We ran revTPSS on MgHfPtPd intermetallic (F-43m, cubic) and found that its N(E) within ~0.4 eV of EF is 0.542 states/eV per atom.

Experiment gives undoped LiCoPO4 (Pnma) an optical gap of 4.6 eV (powder, main absorption edge in diffuse reflectance). We ran r2SCAN50 on neutral antisite P on the Li sublattice in LiCoPO4 (lithium cobalt phosphate) (C2/c, monoclinic) (cell size N_atoms = 42) and found that its computed largest spacing between adjacent energy levels near the Fermi level is 5.677 eV, its computed gap between the highest occupied and lowest unoccupied levels is 5.677 eV, its total magnetic moment per cell is 18 μB and its largest local magnetic moment (spin contribution) is 2.784 μB.

We ran GGA-PBEsol on the (11-20) surface of NaCuBrI (P3m1) (8.7 Å film) and found that its electron affinity (EA) is 2.6 eV.

We ran SevenNet-0 (machine-learned potential) on In substituting for Mg in MgPd2Ga (Fm-3m) (1 in 8) and found that its substitution energy E_sub is 0.7 eV.

When a neutral interstitial H atom in TmFe4Cu3O12 (thulium iron copper oxide) (Im-3, cubic) (cell size N_atoms = 40) is calculated with GGA-PBEsol (remark: doubtful), the total magnetic moment per cell is 14.68 μB.

We ran SevenNet-0 (machine-learned potential) on Ti6Al2C (titanium aluminum carbide) (Fm-3m, cubic) and found that its formation energy is -0.5 eV/atom.

When the (001) surface plane of YCu4 intermetallic (I4/mmm, tetragonal) (8.9-Å-thick slab) is calculated with r²SCAN, the mean nearest-neighbour distance is 2.449 Å, the height difference between the highest and lowest nuclei in the film is 7.001 Å and the separation of the closest pair of atoms is 2.326 Å.

We ran r²SCAN on ScCu2Si2 (scandium copper silicide) (P4/nmm, tetragonal) and found that its N(E) within ~0.4 eV of EF is 0.276 states/eV per atom.

When Zr2NiCu3Si4 (zirconium nickel copper silicide) (P-4m2, tetragonal) is calculated with r2SCAN+SOC, the N(E) within ~0.4 eV of EF is 0.234 states/eV per atom.

We ran GGA-PBEsol on InTiF5 (indium titanium fluoride) (Imm2, orthorhombic) and found that its V/N is 19 Å³ per atom.

We ran BEEF-vdW on the (0001) surface plane of Ta2Co3Au2 intermetallic (R-3m, rhombohedral) (19.9-Å-thick slab) (remark: doubtful: the cells may be in different spin or electronic states, so their differences needn't come from the stated change) and found that its electron work function is 5.2 eV.

As measured, ZnV2O4 (Fd-3m) has an ordered moment of 0.8 μB (for V). When ZnV2O4 (Fd-3m) is calculated with r²SCAN (remark: not the ground state), the N(E) within ~0.4 eV of EF is 0.502 states/eV per atom, the spin polarisation near the Fermi level is 99.47 % and the largest local magnetic moment (spin contribution) is 1.840 μB.